{"formula": "BaRh2Zn2", "sg": "I4/mmm", "xc": "optB88-vdW", "density of states within about 0.4 eV of the Fermi energy [states/eV per atom]": 0.531}
{"formula": "1T-niobium diselenide", "case": "vanadium substituting for Nb, sublattice concentration 1/9", "xc": "HSE06+D3(BJ)", "density of states within about 0.4 eV of the Fermi energy [states/eV per atom]": 0.334, "spin polarization near E_F [%]": -3.76, "maximum local spin moment [μB]": 2.087}
{"formula": "Cs2IrClBr5", "sg": "I4mm", "case": "neutral Cs monovacancy (V_Cs), 36-atom simulation cell", "xc": "r2SCAN meta-GGA", "density of states within about 0.4 eV of the Fermi energy [states/eV per atom]": 0.575, "spin polarization near E_F [%]": -53.14, "cell spin magnetic moment [μB]": 5, "maximum local spin moment [μB]": 0.704}
{"formula": "Nb4GeSe8", "sg": "P-1", "case": "neutral Se vacancy (site 1 of 4), 26-atom cell", "xc": "r2SCAN meta-GGA", "density of states within about 0.4 eV of the Fermi energy [states/eV per atom]": 0.357}
{"formula": "intermetallic Pd9Sn2Bi", "sg": "P4/mmm", "case": "Pb substituting for Sn (Pb_Sn), sublattice concentration 1/4", "xc": "BEEF-vdW", "density of states within about 0.4 eV of the Fermi energy [states/eV per atom]": 0.374}
{"formula": "intermetallic Sr5Pt2Sn", "sg": "Fmmm", "case": "Ag substituting for Pt (Ag_Pt), sublattice concentration 1/8", "xc": "BEEF-vdW", "density of states within about 0.4 eV of the Fermi energy [states/eV per atom]": 0.603}
{"formula": "europium magnesium antimonide EuMg2Sb2", "sg": "P-3m1", "xc": "HISS", "density of states within about 0.4 eV of the Fermi energy [states/eV per atom]": 0.001, "maximum local spin moment [μB]": 7.003}
{"formula": "MoSi2-type Cr2Al", "case": "Be substituting for Al (Be_Al), 20% Be substitution", "xc": "HSE06 hybrid DFT", "density of states within about 0.4 eV of the Fermi energy [states/eV per atom]": 0.482}
{"formula": "AlB2-type chromium diboride", "xc": "HSE06 hybrid DFT", "density of states within about 0.4 eV of the Fermi energy [states/eV per atom]": 0.173, "spin polarization near E_F [%]": 16.20, "maximum local spin moment [μB]": 2.434, "lab value": "ordered moment 0.5 μB (hexagonal C32 (AlB2-type), single crystal, for Cr, neutron scattering)"}
{"formula": "intermetallic Zr2MoRh", "sg": "P4/mmm", "case": "W substituting for Mo (W_Mo), sublattice concentration 1/8", "xc": "DFT (PBEsol)", "density of states within about 0.4 eV of the Fermi energy [states/eV per atom]": 0.797}
{"formula": "intermetallic MgPd2Ga", "sg": "P4/mmm", "case": "Cd substituting for Ga (Cd_Ga), sublattice concentration 1/8", "xc": "HSE06 hybrid DFT", "density of states within about 0.4 eV of the Fermi energy [states/eV per atom]": 0.307}
{"formula": "vanadyl molybdate", "sg": "P4/n", "case": "Mn substituting for Mo (Mn_Mo), sublattice concentration 1/4", "xc": "r2SCAN meta-GGA", "density of states within about 0.4 eV of the Fermi energy [states/eV per atom]": 0.144, "spin polarization near E_F [%]": -38.28, "cell spin magnetic moment [μB]": 3, "maximum local spin moment [μB]": 2.977}
{"formula": "Hf3P", "sg": "Cmcm", "xc": "rMS-RPBEl", "density of states within about 0.4 eV of the Fermi energy [states/eV per atom]": 0.653}
{"formula": "Sc5CSe4", "sg": "I4/m", "case": "neutral interstitial C (C_i), 30-atom simulation cell", "xc": "BEEF-vdW", "density of states within about 0.4 eV of the Fermi energy [states/eV per atom]": 0.425}
{"formula": "cesium rubidium osmium oxide CsRb2OsO4", "sg": "I-4m2", "case": "Ir substituting for Os (Ir_Os), sublattice concentration 1/4", "xc": "r2SCAN meta-GGA", "remark": "doubtful: two programs disagree under PBEsol", "density of states within about 0.4 eV of the Fermi energy [states/eV per atom]": 0.316, "spin polarization near E_F [%]": 95.70, "cell spin magnetic moment [μB]": 5, "maximum local spin moment [μB]": 1.019}
{"formula": "Zn3Al2Si3N8", "sg": "Pm", "xc": "DFT-LDA", "density of states within about 0.4 eV of the Fermi energy [states/eV per atom]": 0.118}
{"formula": "intermetallic MgHf2Zr", "sg": "P4mm", "case": "Zn substituting for Mg (Zn_Mg), sublattice concentration 1/9", "xc": "TM", "density of states within about 0.4 eV of the Fermi energy [states/eV per atom]": 0.936}
{"formula": "Heusler Co2FeSi", "case": "Pt substituting for Fe (Pt_Fe), 25% Pt substitution", "xc": "DFT (PBEsol)", "density of states within about 0.4 eV of the Fermi energy [states/eV per atom]": 0.797, "spin polarization near E_F [%]": -48.45, "cell spin magnetic moment [μB]": 17.28, "maximum local spin moment [μB]": 2.720}
{"formula": "Nb3Se4", "sg": "P63/m", "case": "As substituting for Nb, 1 in 12", "xc": "AM05", "density of states within about 0.4 eV of the Fermi energy [states/eV per atom]": 0.463}
{"formula": "intermetallic BaMgAu2Ga", "sg": "I-4m2", "case": "neutral antisite Mg on the Au sublattice (Mg_Au), 25-atom simulation cell", "xc": "HSE03", "density of states within about 0.4 eV of the Fermi energy [states/eV per atom]": 0.489}
{"formula": "intermetallic AuCu", "sg": "Pm-3m", "xc": "HSEsol", "density of states within about 0.4 eV of the Fermi energy [states/eV per atom]": 0.214}
{"formula": "ZrFe3B2", "sg": "P6/mmm", "xc": "MS-B86bl", "density of states within about 0.4 eV of the Fermi energy [states/eV per atom]": 0.629, "spin polarization near E_F [%]": -38.93, "maximum local spin moment [μB]": 1.039}
{"formula": "La6Sn2NO", "sg": "Fm-3m", "case": "Al substituting for Sn (Al_Sn), sublattice concentration 1/8", "xc": "vdW-DF", "density of states within about 0.4 eV of the Fermi energy [states/eV per atom]": 0.762}
{"formula": "LaScHfPt2", "sg": "I-4m2", "case": "Zr substituting for Hf, 11.1% Zr", "xc": "r2SCAN meta-GGA", "density of states within about 0.4 eV of the Fermi energy [states/eV per atom]": 0.824}